Calculated properties

* Al4PAsSb2 (space group Cm): DFT (PBEsol) calculated smallest direct gap 0.386 eV
* Bi2O2Se (space group I4/mmm): DFT (PBEsol) calculated smallest direct gap 1.440 eV
* CdI2-type hafnium(IV) sulfide, sheet, 4 layers thick: LAK calculated smallest direct gap 2.452 eV
* wurtzite magnesium monoxide (space group P63mc), (11-20)-oriented surface, 9.9-Å-thick slab: hybrid DFT (HSE06) calculated smallest direct gap 4.649 eV; vs observed: bulk MgO (magnesia, Fm-3m): band gap = 7.8 eV
* orthorhombic GeSi3 (space group Pmn21), (100)-oriented surface, slab thickness 3.9 Å, H-passivated: HSE06@PBE calculated smallest direct gap 2.829 eV
* monoclinic GaAlIn2P4 (space group Cm): PBE0@PBE calculated smallest direct gap 2.651 eV
* zinc-blende SiGe (space group F-43m), (110)-oriented surface, slab thickness 9.9 Å, H-passivated: HSEsol calculated smallest direct gap 1.679 eV
* cubic dipotassium monosulfide (K2S) (space group Fm-3m), (111)-oriented surface, 4.2-Å-thick slab: HSE06@PBE calculated smallest direct gap 2.895 eV
* NaYAsBr (space group R3m): HSE06@PBE calculated smallest direct gap 2.906 eV
* orthorhombic GeSc2SeTe3 (space group Imm2), (100)-oriented surface, 8.7-Å-thick slab: hybrid DFT (HSE06) calculated smallest direct gap 1.097 eV
* orthorhombic AlGaScN3 (space group Imm2): DFT (PBE) calculated smallest direct gap 2.039 eV
* orthorhombic strontium dibromide (SrBr2) (space group Pnma), (100)-oriented surface, 11.5-Å-thick slab: DFT (PBE) calculated smallest direct gap 4.444 eV
* rock-salt lithium hydride, (110)-oriented surface, 18.3-Å-thick slab: hybrid DFT (HSE06) calculated smallest direct gap 3.948 eV
* rhombohedral gallium monosulfide (GaS) (space group R-3m), sheet, 4 layers thick: HSE06@PBE calculated smallest direct gap 2.605 eV; vs observed: GaS (3-layer polytype, R-3m): band gap = 2.55 eV (film, room-temperature photoluminescence)
* orthorhombic Al5P3As2 (space group Imm2), (100)-oriented surface, 4.0-Å-thick slab: DFT (r2SCAN) calculated smallest direct gap 2.542 eV
* CuPt-ordered Ga2PAs, (11-20)-oriented surface, 8.0-Å-thick slab: DFT (LDA) calculated smallest direct gap 0.978 eV; vs observed: GaP0.5As0.5 (alloy, F-43m): smallest direct gap = 2.04 eV (polycrystal, 1e+17 carriers per cm³, 300 K, electroreflectance)
* aluminum(III) oxide (Al2O3), (100) film, t ≈ 12 Å, outermost Al atoms replaced with Ga: DFT (PBE) calculated smallest direct gap 3.653 eV
* rhombohedral GaInS3 (space group R3c), (11-20)-oriented surface, 6.4-Å-thick slab: optB88-vdW calculated smallest direct gap 1.054 eV; vs observed: bulk GaInS3 (P61): band gap = 2.73 eV (imaging spectroscopic ellipsometry)
* diamond cubic elemental silicon (space group Fd-3m), (001)-oriented surface, slab thickness 21.7 Å, H-passivated: HSE06@PBE calculated smallest direct gap 1.394 eV; vs observed: bulk Si (diamond, Fd-3m): smallest direct gap = 3.4 eV (approximate)
* InGaAl2O6 (space group P-3m1), (10-10) surface, 11.0 Å film: HSE06@PBE calculated smallest direct gap 3.301 eV
* monoclinic Li2ZrO3 (space group C2/c), (010) surface, 9.1 Å film: HSE06@PBE calculated smallest direct gap 5.049 eV; vs observed: bulk Li2ZrO3 (C2/c): smallest direct gap = 5.5 eV (powder, UV-vis diffuse reflectance)
* orthorhombic ditantalum pentoxide (Ta2O5) (space group Pmmn), (010)-oriented surface, 6.5-Å-thick slab: HSE06@PBE calculated smallest direct gap 4.798 eV; vs observed: bulk Ta2O5 (Amm2): band gap = 4.0 eV (powder, diffuse reflectance)
* orthorhombic Zr2CaBaO6 (space group Imm2), (100)-oriented surface, 5.9-Å-thick slab: DFT (PBE) (remark: doubtful: the cells may differ in a second way, such as a distortion that only some of them made, so their differences needn't come from the stated change) calculated smallest direct gap 3.358 eV
* zirconium(IV) oxide (ZrO2), (001) film, t ≈ 8 Å, outermost Zr atoms replaced with Hf: HSE06@PBE calculated smallest direct gap 5.109 eV